Sc2Te3 (R-3m, no. 166) by PBE+D2 (remark: doubtful: it includes the strain energy of another functional's geometry) → formation energy -1.1 eV per atom
β-W, (111) slab, 8.4 Å thick layer by r²SCAN (remark: doubtful: it includes the strain energy of another functional's geometry) → surface energy 3.9 J/m²; vs experimental value: W (Im-3m): mean surface energy = 2.9 J/m² (crystal-vapour)
GaAlSb2 (R3m), neutral Al-on-Ga antisite, 28-atom cell, from the pure elements by rev-vdW-DF2 (remark: doubtful: it includes the strain energy of another functional's geometry) → formation energy -0.2 eV
PbC2O4 (P-1, no. 2), 2D sheet, 2 layers thick by LDA → ionization energy 6.1 eV
Mg2SnGeO6 (R3, no. 146), neutral magnesium monovacancy (V_Mg) (site 1 of 2), supercell of 40 atoms by PBE+D3 → net spin moment of the cell 2 μB, largest spin moment on one atom 0.332 μB
NiAs-type MnTe, neutral nitrogen in an interstitial position (N_i), supercell of 36 atoms by PBE → density of states within about 0.4 eV of the Fermi level 0.335 states/eV per atom, spin polarisation near the Fermi level 12.14 %, net spin moment of the cell 0.257 μB, largest spin moment on one atom 4.051 μB
AgAuCuSn (P3m1), (11-20) surface, 4.2 Å film by PBE+D3 (remark: doubtful: the k-mesh, or the interpolation on it, may be too coarse) → density of states within about 0.2 eV of the Fermi level 0.352 states/eV per atom
rutile TiO2, (100) slab, 11.6 Å thick layer by PBE → ionization energy 7.6 eV; vs experimental value: TiO2 (P42/mnm): ionisation energy = 7.36 eV (single crystal, (001) face, photoelectron spectroscopy)
GeC7 (Amm2, no. 38) by PBE0@PBE → theoretical band gap 2.7 eV
Ta2VMn3Sn2 (Amm2, no. 38) by PBE → magnetic moment 0.6 μB per atom
Si-I, (110) slab, H-capped slab of thickness 13.6 Å by PBEsol → ionization energy 4.6 eV
InGa2Al2AsSb4 (C2, no. 5) by r²SCAN (remark: doubtful) → electron effective mass 0.16 electron masses
TaW2N3 (P-6m2), neutral Ta vacancy, 24-atom cell by PBE → mean outward shift of the defect site's first shell of neighbours 0.077 Å, largest shift of a host atom 0.099 Å
LiF (Fm-3m), neutral F vacancy, 32-atom cell, Li-rich by LDA (remark: doubtful: it includes the strain energy of another functional's geometry) → formation energy 1.2 eV
CaAgP (P-62m) by SevenNet-0 (machine-learned potential) → shear modulus (Hill average) 23.30 GPa, Young's modulus (Hill average) 62.74 GPa, elastic constant C11 100.8 GPa, elastic constant C12 53.09 GPa, elastic constant C13 49.48 GPa, elastic constant C33 106.6 GPa
Ga4AlAs5 (Imm2, no. 44) by optB88-vdW (remark: doubtful: the gap is so narrow that the bands may be inverted) → electron effective mass 0.02 electron masses
WMoN2 (P3m1), (11-20) surface, 4.4 Å film by PBEsol → surface energy 1.6 J/m²
SiGe (Pmma, no. 51), (001) slab, H-capped slab of thickness 22.2 Å by rSCAN → electron affinity 3.8 eV
alpha-GeSe (Pnma) by rev-vdW-DF2 → formation energy -0.3 eV per atom; vs experimental value: formation enthalpy = -0.261 eV/atom (298.15 K, fluorine combustion calorimetry)
SiSn (Pmm2, no. 25), (100) slab, H-capped slab of thickness 6.3 Å by PET-OMat-S (machine-learned potential) → surface energy relative to the bulk and H2 molecules 0.163 J/m²
Na2CoAlO4 (C2/m, no. 12) by PBEsol → lattice constant a 10.65 Å, lattice constant b 2.881 Å, lattice constant c 4.968 Å
Ti5Nb (P6/mmm, no. 191), neutral niobium on the titanium site (Nb_Ti) (14-fold site), supercell of 36 atoms by r²SCAN → mean outward shift of the defect site's first shell of neighbours 0.005 Å, largest shift of a host atom 0.006 Å
InGaS2 (P-3m1, no. 164), 2D sheet, 2 layers thick by PBE0@PBE → electron affinity 3.7 eV
NbWS2Te2 (P-6m2, no. 187), substitutional indium on the tungsten site (In_W), substitution level 1/4 by optB88-vdW → substitution energy 2.8 eV
LaSc2GaO6 (R3, no. 146) by PBE (remark: doubtful) → electron effective mass 4.02 electron masses
WMoO6 (Pmc2_1, no. 26) by rVV10 → theoretical smallest direct gap 2.375 eV
Ga2SeS (P-6m2, no. 187), neutral sulfur monovacancy (V_S), supercell of 32 atoms by HSE06@PBE → theoretical widest gap near the Fermi level 0.752 eV, theoretical gap between filled and empty levels 0.752 eV
PdPtNi2Ge2Si2 (Pm) by PBEsol → density 9.200 g/cm³, mean distance to the nearest neighbour 2.388 Å, lattice constant a 5.525 Å, lattice constant b 3.454 Å, lattice constant c 5.866 Å, β of the conventional cell 90.05 °
Nb3VC2N2 (P-6m2, no. 187), (11-20) slab, 3.6 Å thick layer by PBE → mean distance to the nearest neighbour 1.997 Å, distance between the film's outermost nuclei 2.527 Å, shortest distance between two atoms 1.940 Å
Ba2FeNbO6 (P4/mmm, no. 123), substitutional chlorine on the oxygen site (Cl_O) (next to 1 Fe and 1 Nb), 4.17% Cl doping by r²SCAN (remark: not the ground state) → lattice constant a 4.019 Å, lattice constant c 8.720 Å, mean distance from the doped site to its 2 nearest neighbours 2.438 Å, change in volume per atom 4.788 %
low quartz (SiO2), (0001) slab, 7.4 Å thick layer by PBE → ionization energy 8.5 eV; vs experimental value: SiO2 (amorphous): ionisation energy = 9.4 eV
MoSiC2 (P63mc) by PET-OMat-S (machine-learned potential) (remark: without LO-TO splitting) → highest zone-center phonon 762 cm⁻¹